diffusion Monte Carlo on cohesion (with LDA's fixed nodes, against r2SCAN) gives SiTeS in C2/m a cohesive energy correction ΔE_coh from diffusion quantum Monte Carlo of 0.06 eV/atom. HSE06 predicts that tetradymite (Bi2Te2S) in R-3m has a calculated smallest valence-to-conduction band separation at the same k-point of 0.66 eV and a calculated band gap in the presence of spin-orbit coupling of 0.31 eV. As measured, it has a band gap of 0.22 eV (polycrystal, from the Seebeck coefficient against temperature). r2SCAN+DMFT at 600 K, paramagnetic predicts that Ti4ZnN2 in Cmcm (double counting: following, bands: r2scan, kelvin: 600) has an Eg (DMFT, paramagnetic) of 0.0 eV, a m*/m_band (DMFT) of 1.16, a Sommerfeld constant per formula unit calculated within DMFT of 6.1 mJ/(mol K²), a long-time local moment from DMFT of 0.11 Bohr magnetons and an instantaneous local moment (DFT+DMFT) of 1.575 Bohr magnetons. r2SCAN+U gives Mn2V3O8 in Pca21 a bulk modulus B0 of 139 GPa. PBEsol predicts that Sr3Ta2O7 in I4/mmm has a ΔEf of -2.93 eV/atom. r2SCAN+U gives In3VO6 in Ia-3 a volume per atom of 12.4 Å³ per atom. r²SCAN predicts that LiGeBO4 in I-4 has a density of 3.67 g/cm³, an E_compound − E_competing phases of -16 meV per atom and an atomization energy per atom of 5.55 eV/atom. r²SCAN gives ThB2C(01-12) in R-3m a surface energy σ of 1.67 J/m^2. r2SCAN+rVV10 gives HgZn2Te3 in Cc a bulk modulus B0 of 49 GPa. r2SCAN with independent particles and HSE06's gap, where absorption reaches 1 per μm predicts that breyite (calcium metasilicate) in P-1 (gap: HSE06, wavelength: 589, thickness: 500) (remark: 0.59 eV above the gap) has an E(α = 1 μm⁻¹) of 7.19 eV. r2SCAN+U gives Ca3V2O7 in P2_1 a density of 4.01 g/cm³. r²SCAN gives Na2H4Te2O7 in P-1 a density of 3.56 g/cm³, an E_compound − E_competing phases of -10 meV per atom and an atomization energy per atom of 3.69 eV/atom. r²SCAN predicts that NdCo2Ga5(121) in Immm (spin polarisation off) has a surface energy σ of 1.35 J/m^2. r²SCAN gives Mg14InBi in P-6m2 a shear modulus of 18 GPa and a Young's modulus (Y) of 46.1 GPa. HSE06 gives chalcopyrite ZnSiP2 in I-42d a calculated band gap of 1.96 eV. Experimentally, it has a band gap of 2.07 eV (chalcopyrite). r²SCAN gives Ruddlesden–Popper Sr3Ti2O7 a volume per atom of 12.9 Å³ per atom. Experiment gives it a volume of 12.92 Å³/atom (diffraction).